| Formula | Space group | System | Theory | Computed VBM–CBM gap [eV] | lab value |
|---|---|---|---|---|---|
| InCu | P63/mmc | at 20 GPa | r2SCAN | 0.00 | - |
| Au2CuSn | #6 | - | HSE06 | 0.00 | - |
| CaCu2S2 | #164 | - | HSE06 | 2.38 | - |
| Ca3Sr3As4P2 | #189 | - | HSE06 | 0.39 | - |
| Ga2AlBP4 | #111 | - | HSE06 | 1.77 | - |
| argutite (germanium dioxide) | - | - | AM05 | 0.91 | band gap 4.68 eV (rutile, 10 K, optical absorption) |
| Cd2HgZn3S6 | #156 | +1% biaxial strain in the (10-10) plane | HSE06 | 1.79 | - |
| RbInSnBr6 | #149 | - | LDA | 1.87 | - |